First-principles data

| Formula | Symmetry | Functional | Maximum aqueous decomposition free energy per manganese atom between 1.23 and 1.8 V at pH 0 [eV] |
|---|---|---|---|
| MnTaO$_{4}$ | P2/c | derived from a Pourbaix diagram (r2SCAN+U, with tabulated energies of ions and oxides) | 1.47 |